Simulation summary

Within SevenNet-0 (machine-learned potential), ordered SnS₀.₄Se₀.₂Te₀.₄ (space group R3̄m) (2 GPa) is found to have a cell volume per atom of 27.2 Å³/atom.
Within rVV10+U, Ag2CuPS4 (space group I-42m) is found to have a reciprocal of the direction-averaged inverse hole effective mass of 0.992 m_e.
CdGa₄Sb₄Se (space group R3m) (+1.6% (0001) biaxial strain, out-of-plane dimension fixed) was studied in HSE06, where its average nearest-neighbor distance equals 2.643 Å, its shortest center-to-vertex distance in the Ga coordination polyhedron equals 2.459 Å and its first-shell Ga bond distance (max.) equals 2.687 Å.
Cr₂Os (space group Fd3̄m) was studied in OFR2, where its cell volume per atom equals 11.9 Å³/atom.
Within GGA-PBEsol, Al₄Fe₅Mn (space group P4/mmm) is found to have a lattice constant a of 2.814 Å, a unit cell dimension c of 14.23 Å, a mass density of 6.511 g cm⁻³ and an average nearest-neighbor distance of 2.433 Å.
Within SevenNet-0 (machine-learned potential), CoMn2TaO6 (space group P1) is found to have a cell volume per atom of 11.6 Å³/atom.
Ag₂Ba₂GaPbZn₄ (space group C2) (ε_[010] = -0.8%, uniaxial) was studied in GGA-PBEsol, where its density of states N(E) averaged over approximately EF ± 0.2 eV equals 0.466 states/eV per atom, its E_strain equals 0.178 meV/atom and its uniaxial stress σ (positive in tension) equals -0.354 GPa.
Within GGA-PBEsol, Au₃CoNi₁₂ (space group P4/mmm) is found to have a density of states N(E) averaged over approximately EF ± 0.4 eV of 1.460 states/eV per atom, a spin polarisation near the Fermi level of -59.75 %, a modulus of rigidity (Hill average) of 89.32 GPa, a modulus of elasticity (Hill average) of 235.6 GPa, a single-crystal elastic constant C11 of 292.1 GPa and a single-crystal elastic constant C12 of 181.9 GPa.
Within GW (G0W0@PBE), Ru2GeSi (space group P21) (remark: doubtful) is found to have a calculated lowest direct bandgap of 0.409 eV. As measured, RuSi0.5Ge0.5 (alloy, P213) has a band gap of 0.2 eV (electrical transport).
CHf₂In₂ (space group R3̄m) (biaxial ε∥ = +1.5%, (0001) plane) was studied in r2SCAN+SOC, where its density of states N(E) averaged over approximately EF ± 0.2 eV equals 0.328 states/eV per atom.
vacancy-ordered double perovskite Cl₆Cs₂Te was studied in r²SCAN (remark: doubtful: two programs disagree under PBEsol), where its polycrystalline longitudinal elastic wave velocity vl equals 2.501 km/s.
Within r²SCAN, CuHf₂IrTi₂ (space group P4/mmm) (biaxial ε∥ = -2.4%, (001) plane) is found to have a lattice constant a of 3.018 Å, a unit cell dimension c of 10.91 Å, a mass density of 11.83 g cm⁻³, an average nearest-neighbor distance of 2.749 Å, a shortest center-to-vertex distance in the Ir coordination polyhedron of 2.682 Å and a first-shell Ir bond distance (max.) of 2.682 Å.
Within GGA-PBEsol, Al₆Co₆Ti (space group Immm) (biaxial ε∥ = -1%, (001) plane) is found to have a density of states N(E) averaged over approximately EF ± 0.4 eV of 1.128 states/eV per atom, a spin polarisation near the Fermi level of -24.59 %, a maximum local spin moment of 0.366 μB, an E_strain of 2.001 meV/atom and a mean in-plane normal stress in the tension-positive convention of -2.927 GPa.
Within GGA-PBEsol, FeNb₈ (space group Fmmm) is found to have a bulk modulus of 192 GPa.
CdPb₂S₄Sn (space group Cmmm) was studied in PET-MAD-S 1.6 (machine-learned potential), where its bulk modulus equals 59 GPa.
Within r²SCAN, In3Au2P5 (space group P4/mmm) is found to have a formation energy of 0.15 eV per atom.
AlN₅Nb₃Zr (space group Imm2) was studied in r²SCAN, where its density of states N(E) averaged over approximately EF ± 0.2 eV equals 0.404 states/eV per atom.
Cs2ZnClI3 (space group Immm) was studied in GGA-PBEsol, where its bulk modulus equals 14 GPa.
Within GGA-PBEsol, La₂PPt₈ (space group Amm2) (ε_[100] = +0.8%, uniaxial) is found to have a density of states N(E) averaged over approximately EF ± 0.4 eV of 0.456 states/eV per atom, an E_strain of 0.780 meV/atom and a uniaxial stress σ (positive in tension) of 1.703 GPa.
HfTe₄V₂ (space group Cm) was studied in PBEsol+DMFT, where its largest screened d-shell local moment in the paramagnetic phase equals 3.010 μB and its maximum instantaneous local moment of a d shell equals 3.213 μB.
Within HSE06, LaN₄Na₂Re (space group I4̄) is found to have a calculated lowest direct bandgap of 2.905 eV.
Heusler Co₂GaMn (ε_[110] = -2.4%, uniaxial) was studied in r²SCAN, where its density of states N(E) averaged over approximately EF ± 0.2 eV equals 0.567 states/eV per atom, its average electron speed at the Fermi level equals 2.278 10⁵ m/s, its spin polarisation near the Fermi level equals 32.22 % and its maximum local spin moment equals 2.825 μB. In the lab, unstrained Co2GaMn (L21, Fm-3m) shows an ordered moment of 3 μB (for Mn).
Within MS-B86bl, Al₅CoPd₄ (space group P4/mmm) is found to have a total magnetic moment per atom of 0.09 μ_B/atom.
Within HSE06, Ti3AlN (space group Pm-3m) (+3.6% uniaxial strain along [001], other dimensions held) is found to have a calculated VBM–CBM gap of 0.00 eV.